According to DFT-PBE, NiSb2 (nickel diantimonide) (Pnnm) has an atomic volume of 21.6 Å3/atom. In the lab, NiSb2 (Pnnm) shows a volume of 20.95 Å³/atom (diffraction). According to DFT-PBEsol, intermetallic Ru3Pd (Pm-3m) has an atomic volume of 13.6 Å3/atom. At the MACE-MPA-0 (machine-learned potential) level, wurtzite CdSe (P63mc) shows an atomic volume of 30.3 Å3/atom. In experiments on CdSe (P63mc), the volume is 28.05 Å³/atom (diffraction). At the DFT-PBE level, Ga4Bi3Sb (gallium bismuth antimonide) (I4mm) shows an atomic volume of 27.2 Å3/atom. At the DFT-PBE level, SnHfGe2 (R3m) shows an atomic volume of 29.5 Å3/atom. According to PET-OMAD-S (machine-learned potential), MgPb4SnS6 (magnesium lead tin sulfide) (P2/m) has an atomic volume of 24.0 Å3/atom. At the PBE+D3(BJ) level, LiBiCl4 (C2/m) shows an atomic volume of 25.6 Å3/atom. According to PBEsol+U, Cs2MgZnF6 (cesium magnesium zinc fluoride) (Fm-3m) has an atomic volume of 14.5 Å3/atom. According to MACE-MPA-0 (machine-learned potential), NaCuO (sodium copper oxide) (I4/mmm) has an atomic volume of 15.8 Å3/atom. When it is measured, the volume is 15.27 Å³/atom (diffraction). According to DFT (LDA), Mn3ZnN (manganese zinc nitride) (Pm-3m) has an atomic volume of 10.0 Å3/atom. At the PET-OMat-S (machine-learned potential) level, CaPd2P2 (calcium palladium phosphide) (I4/mmm) shows an atomic volume of 17.0 Å3/atom. At the vdW-DF-C09 level, In2GaAlSb4 (indium gallium aluminum antimonide) (Cm) shows an atomic volume of 32.4 Å3/atom. At the PET-MAD-S 1.6 (machine-learned potential) level, InGaSb2 (indium gallium antimonide) (P3m1) shows an atomic volume of 32.0 Å3/atom. According to DFT-r2SCAN, Cd2Hg2S3Se (Pmm2) has an atomic volume of 26.7 Å3/atom. At the PET-OMat-S+D3(BJ) (machine-learned potential) level, WSSe (P-3m1) shows an atomic volume of 18.8 Å3/atom. At the DFT-PBE level, FeB4 (iron tetraboride) (Pnnm) shows an atomic volume of 7.2 Å3/atom. When it is measured, the volume is 7.28 Å³/atom (diffraction). According to GFN1-xTB (tight binding), 2H-carborundum (P63mc) has an atomic volume of 11.3 Å3/atom. In the lab, it shows a volume of 10.34 Å³/atom (diffraction). At the DFT-PBE level, BaS3 (barium trisulfide) (P-421m) shows an atomic volume of 25.7 Å3/atom. As measured, BaS3 (P21212) has a volume of 24.16 Å³/atom (diffraction). At the DFT-PBEsol level, Ta2N (tantalum heminitride) (I41/amd) shows an atomic volume of 12.9 Å3/atom. At the DFT-PBEsol level, intermetallic Pt4Pd (C2/m) shows an atomic volume of 14.9 Å3/atom. At the DFT-PBEsol level, NiAl5 (C2/m) shows an atomic volume of 14.6 Å3/atom. At the DFT-r2SCAN level, BaZnOSe (Pm) shows an atomic volume of 22.6 Å3/atom. At the DFT-PBEsol level, LaYTaNbO8 (C2) shows an atomic volume of 12.8 Å3/atom. According to rigid-ion Morse (force field), TiGe3O8 (P2) has an atomic volume of 9.6 Å3/atom. At the PET-MAD-S 1.6+D3(BJ) (machine-learned potential) level, TaNbP2 (tantalum niobium phosphide) (Pc) shows an atomic volume of 15.6 Å3/atom. At the EAM (force field) level, intermetallic MoPb2 (P6222) shows an atomic volume of 25.5 Å3/atom. According to rigid-ion Morse (force field), GeSi3O8 (Pmmm) has an atomic volume of 8.6 Å3/atom. According to rev-vdW-DF2, W3MoS4TeSe3 (Pm) has an atomic volume of 19.8 Å3/atom. According to DFT-PBEsol, HfW2VO8 (hafnium tungsten vanadium oxide) (Pmm2) (remark: doubtful) has an atomic volume of 17.5 Å3/atom. At the DFT-PBEsol level, B2 nickel monoaluminide shows an atomic volume of 11.7 Å3/atom. When it is measured, the volume is 11.96 Å³/atom (diffraction). At the DFT (LDA) level, BaSi6 (Cmcm) shows an atomic volume of 19.3 Å3/atom. In the lab, it shows a volume of 19.84 Å³/atom (293 K, diffraction). At the rigid-ion Morse (force field) level, Mg2ZnO3 (magnesium zinc oxide) (C2/m) shows an atomic volume of 9.4 Å3/atom.